DFT results

Crystal  Symmetry  experiment  Theory  Remark  Highest zone-center phonon [cm-1]
LaVO4  P21/c  highest zone-centre phonon = 881 cm⁻¹ (monazite, infrared)  LDA  without LO-TO splitting  902
monoclinic Ga₂S₃  #9  highest zone-centre phonon = 407 cm⁻¹ (powder, Raman scattering)  HSE06+D3  without LO-TO splitting  417
alpha-GaTe  -  highest zone-centre phonon = 283.8 cm⁻¹ (monoclinic, angle-resolved polarized Raman)  vdW-DF-cx  without LO-TO splitting  275
rock-salt CaSe  -  highest zone-centre phonon = 168 cm⁻¹ (single crystal, infrared reflection)  rev-vdW-DF2  without LO-TO splitting  182